DFT results

GaTi<sub>2</sub>C(11-20) (#160), slab thickness = 4.6 Å
functional: r2SCAN+SOC
vacuum work function: 3.52 eV

AgCl (R3m), (11-20) surface, 8.4 Å film
functional: HSE06 hybrid DFT
computed minimum vertical band gap: 3.070 eV
experiment: bulk AgCl (Fm-3m): smallest direct gap = 5.1 eV (roughly, at an unstated temperature, from the absorption edge)

L12 MnPt3 (Pm-3m), Zn substituting for Pt, 1 in 24
functional: r2SCAN meta-GGA
length of lattice vector a: 3.904 angstrom
⟨d<sub>NN</sub>⟩ (dopant site, 12-fold coordination): 2.742 angstrom
per-atom volume change ΔV/V<sub>0</sub>: -0.274 %

Mo<sub>4</sub>VSi<sub>10</sub> (#139), Sb<sub>Si</sub> center (site 5 of 5), x_Sb = 5%
functional: HSE06 hybrid DFT
density of states N(E) averaged over approximately E<sub>F</sub> ± 0.4 eV: 0.132 states/eV per atom

Al<sub>3</sub>CuY<sub>2</sub> (#194)
functional: DFT (PBEsol)
bulk elastic modulus: 86 GPa

thortveitite-type Sc<sub>2</sub>Ge<sub>2</sub>O<sub>7</sub>, Ti<sub>Ge</sub> center, 1-in-6 replacement
functional: DD-r2SCANH
computed maximum gap around the Fermi energy: 7.637 eV
computed HOMO-LUMO gap: 7.637 eV

Ca6SeTe5 (C2/m)
functional: DFT (PBEsol)
remark: without LO-TO splitting
ω<sub>max</sub>(Γ): 228 cm⁻¹

Ga2AlAs3 (P31m), (10-10) surface, 6.0 Å film
functional: GAM
ionization potential (IP): 5.24 eV

Pt4AlGa (Pmc21)
functional: SevenNet-l3i5 (machine-learned potential)
mean atomic volume: 15.2 Å³/atom

InPd<sub>2</sub>Sr (#194), neutral V<sub>Sr</sub> center, 32 atoms/cell
functional: r2SCAN meta-GGA
mean outward displacement of first-shell atoms from the defect site: -0.030 angstrom
largest atomic shift in the host crystal: 0.201 angstrom

Ti3Cu2O (P4132)
functional: PBEsol+DMFT
largest paramagnetic-state d-shell local moment at long times: 0.277 Bohr magnetons
largest equal-time local magnetic moment of any d shell: 1.646 Bohr magnetons
effective mass enhancement: 1.324

LiSb3O8 (P21/c), neutral Li vacancy, 48-atom cell
functional: HSE06 hybrid DFT
computed maximum gap around the Fermi energy: 2.833 eV
computed HOMO-LUMO gap: 0.000 eV

IrRbTe<sub>2</sub> (#166)
functional: DFT (PBEsol)
lowest optical phonon frequency at Γ (imaginary shown as negative): 61.47 cm⁻¹

TlYSeTe(11-20) (#187), slab thickness = 6.3 Å
functional: r2SCAN meta-GGA
E<sub>surf</sub>: 0.56 J m-2

Al<sub>3</sub>NiY<sub>3</sub>Ge<sub>2</sub>(10-10) (#189), slab thickness = 6.0 Å
functional: DFT (PBEsol)
E<sub>surf</sub>: 1.33 J m-2

Mo<sub>4</sub>Ge<sub>3</sub>Si<sub>5</sub> (#99), Ta<sub>Mo</sub> center (site 4 of 4), 1-in-16 replacement
functional: r2SCAN meta-GGA
density of states N(E) averaged over approximately E<sub>F</sub> ± 0.4 eV: 0.174 states/eV per atom